Calculated properties

At the r2SCAN level, Li2Cu2O3 (Immm) shows a mean atomic volume of 10.8 Å³ per atom.
At the r2SCAN+U level, MnMoBO4 (Pnma) shows a mean atomic volume of 10.3 Å³ per atom.
According to r2SCAN, Sr3NiO5 (P4/mmm) has a mean atomic volume of 13.8 Å³ per atom.
According to r2SCAN+U, BaCuFeF6 (P-1) has a mean atomic volume of 13.9 Å³ per atom.
At the r2SCAN+U level, ZnCoB2O5 (P-1) shows a mean atomic volume of 9.7 Å³ per atom.
According to PBEsol, Fe2NbSn (Fm-3m) has a mean atomic volume of 14.1 Å³ per atom.
According to r2SCAN+rVV10, SbI2Cl (P-1) has a mean atomic volume of 38.8 Å³ per atom.
According to r2SCAN+U+rVV10, NiSn2O5 (Pmn21) has a mean atomic volume of 11.4 Å³ per atom.
At the r2SCAN+rVV10 level, SnSe7 (P2) shows a mean atomic volume of 26.2 Å³ per atom.
At the r2SCAN level, LaAu3C3 (C2/m) shows a mean atomic volume of 17.6 Å³ per atom.
At the r2SCAN+U level, Li3Mn2(CO3)3F (Cc) shows a mean atomic volume of 10.0 Å³ per atom.
According to r2SCAN, vanadium dioxide (I-4m2) has a mean atomic volume of 11.4 Å³ per atom. Experiment gives VO2 (P21/c) a volume of 9.79 Å³/atom (diffraction).